{"compound": "Ta2RhCu", "space_group": "P4/mmm, no. 123", "method": "HSE", "atomic volume [Å³/atom]": 15.3}
{"compound": "Sn5GeSi3C", "space_group": "Cm, no. 8", "method": "PET-MAD-S 1.6 (machine-learned potential)", "atomic volume [Å³/atom]": 24.9}
{"compound": "V2SiGe", "space_group": "P21", "method": "HSE", "calculated E_gap [eV]": 0.00}
{"compound": "Ca2CdBi2", "space_group": "Cmc21, no. 36", "method": "r²SCAN", "remark": "without LO-TO splitting", "highest Γ-point phonon frequency [cm^-1]": 213}
{"compound": "InPbSb2", "space_group": "R-3m", "method": "HSE", "atomic volume [Å³/atom]": 29.5}
{"compound": "InAl4N5", "space_group": "R-3m", "system": "+0.8% biaxial strain in the (0001) plane", "method": "r²SCAN", "calculated E_gap [eV]": 3.48, "lab value": "Al0.8In0.2N (alloy, P63mc): band gap 4.24 eV (film, along c, 300 K, spectroscopic ellipsometry)"}
{"compound": "Zr6PtPd", "space_group": "Pm-3", "method": "HISS", "D(E) averaged from about 0.2 eV below to about 0.2 eV above E_F [states/eV per atom]": 0.660}
{"compound": "Al4AsS3", "space_group": "I4/mmm, no. 139", "system": "[001] axis strained uniaxially by +2.4%", "method": "TM", "D(E) averaged from about 0.2 eV below to about 0.2 eV above E_F [states/eV per atom]": 0.325, "strain-induced change in total energy [meV/atom]": 3.670, "σ (uniaxial, tension positive) [GPa]": 2.853}
{"compound": "Ta3WO6", "space_group": "R3", "method": "PET-MAD-S 1.6 (machine-learned potential)", "elastic constant C44 [GPa]": 119.6, "highest Γ-point phonon frequency of the simulation cell [cm^-1]": 589.2, "Poisson's ratio (Voigt–Reuss–Hill average)": 0.316, "polycrystalline longitudinal sound velocity [km/s]": 5.506, "speed of sound (shear waves, polycrystal) [km/s]": 2.858, "elastic Debye temperature θ_D [K]": 424.1}
{"compound": "ordered Al0.5In0.5NbO4", "space_group": "P2, no. 3", "method": "OFR2", "average electron effective mass [mₑ]": 1.87}
{"compound": "Pd8TeS", "space_group": "P-4", "system": "-0.8% biaxial strain in the (001) plane", "method": "CHGNet 0.3.0 (machine-learned potential)", "remark": "without LO-TO splitting", "highest Γ-point phonon frequency [cm^-1]": 244}
{"compound": "Zn5S2SeTe2", "space_group": "Cm", "method": "HSE", "formation enthalpy [eV atom⁻¹]": -0.77}
{"compound": "Ca2CdO3", "space_group": "Immm, no. 71", "method": "GGA-PBEsol", "formation enthalpy [eV atom⁻¹]": -2.14}
{"compound": "Mg2PbGeBi4", "space_group": "I-4, no. 82", "method": "r²SCAN", "atomic volume [Å³/atom]": 36.8}
{"compound": "ordered Mg0.8Zn0.2S0.4Se0.6", "space_group": "Imm2, no. 44", "system": "(001) biaxial strain, ε = +1.5%", "method": "r²SCAN", "strain-induced change in total energy [meV/atom]": 1.795, "direction-averaged in-plane stress σ_ip (positive for tension) [GPa]": 0.782}
{"compound": "AgCuAl2S4", "space_group": "I-42m, no. 121", "method": "r²SCAN+rVV10", "calculated min. direct gap [eV]": 1.823}
{"compound": "ordered FrRb2I2.5Br0.5", "space_group": "C2/m, no. 12", "method": "r²SCAN", "highest Γ-point phonon frequency of the simulation cell [cm^-1]": 90.66, "mixing enthalpy with respect to P-3m1 FrRb2Br3 and P-3m1 FrRb2I3 [meV/atom]": 4.491}
{"compound": "BaSrSn2Se4", "space_group": "P2/m", "method": "OFR2", "atomic volume [Å³/atom]": 29.8}
{"compound": "BaZrO3", "space_group": "I4/mcm, no. 140", "system": "+1.5% shear, axes [110] and [001]", "method": "r²SCAN", "calculated min. direct gap [eV]": 3.700, "lab value": "unstrained BaZrO3 (cubic perovskite, Pm-3m): smallest direct gap 4.86 eV (UV-visible transmittance)"}
{"compound": "ordered In0.5Ga0.5P", "space_group": "P-4m2, no. 115", "system": "3/3 superlattice", "method": "GGA-PBEsol", "average lattice thermal conductivity at room temperature [W/(m K)]": 27.40, "lattice thermal conductivity κ_⊥ (normal to c) at room temperature [W/(m K)]": 30.72, "lattice thermal conductivity parallel to c (300 K) [W/(m K)]": 20.76, "mean phonon thermal conductivity κ_ph at room temperature, excluding phonon-isotope scattering [W/(m K)]": 28.10}
{"compound": "ilmenite-type CdSnO3", "system": "[11-20] axis strained uniaxially by -0.75%", "method": "r²SCAN", "calculated E_gap [eV]": 1.81, "lab value": "unstrained CdSnO3 (ilmenite, R-3): band gap 3.07 eV"}
{"compound": "Ni3Ag3Sn2", "space_group": "P-6m2, no. 187", "method": "GGA-PBEsol", "atomic volume [Å³/atom]": 15.3}
{"compound": "Pt5Au", "space_group": "P4/mmm, no. 123", "system": "(001) biaxial strain, ε = +1.2%", "method": "GGA-PBEsol", "calculated E_gap [eV]": 0.00}
{"compound": "RbK2TeF", "space_group": "P4/mmm, no. 123", "method": "GGA-PBEsol", "elastic constant C13 [GPa]": 9.00, "elastic constant C33 [GPa]": 48.07, "elastic constant C44 [GPa]": 10.90, "Poisson's ratio (Voigt–Reuss–Hill average)": 0.235, "polycrystalline longitudinal sound velocity [km/s]": 3.434, "speed of sound (shear waves, polycrystal) [km/s]": 2.021}
{"compound": "NbW2C2N", "space_group": "Amm2, no. 38", "method": "optPBE-vdW", "D(E) averaged from about 0.2 eV below to about 0.2 eV above E_F [states/eV per atom]": 0.137}
{"compound": "Cd4Zn3S5Te2", "space_group": "R3m", "system": "at 1.5 GPa", "method": "Stillinger-Weber (force field)", "lowest optical phonon frequency at Γ (imaginary shown as negative) [cm^-1]": 31.02}
{"compound": "Hf3Al4B2", "space_group": "R32", "method": "LAK", "D(E) averaged from about 0.4 eV below to about 0.4 eV above E_F [states/eV per atom]": 0.129}
{"compound": "BeZnTe2", "space_group": "P-4m2", "system": "+1.5% uniaxial strain along [001]", "method": "HSE", "calculated min. direct gap [eV]": 2.885}
{"compound": "Cs3Au2I", "space_group": "Immm, no. 71", "method": "MACE-MPA-0+D3(BJ) (machine-learned potential)", "remark": "without LO-TO splitting", "highest Γ-point phonon frequency [cm^-1]": 95}
{"compound": "InGeSbSe4", "space_group": "R3m", "system": "+6.75% shear strain between [11-20] and [0001]", "method": "r²SCAN+rVV10", "remark": "doubtful: the gap is so narrow that the bands may be crossed or inverted", "calculated min. direct gap [eV]": 0.183}
{"compound": "AlB2N3", "space_group": "P63mc, no. 186", "system": "(0001) biaxial strain, ε = -1.5%", "method": "PET-OMat-S (machine-learned potential)", "atomic volume [Å³/atom]": 7.3}
{"compound": "CsZn4P2As", "space_group": "P4/mmm", "method": "MACE-MPA-0+D3(BJ) (machine-learned potential)", "lowest optical phonon frequency at Γ (imaginary shown as negative) [cm^-1]": 51.52}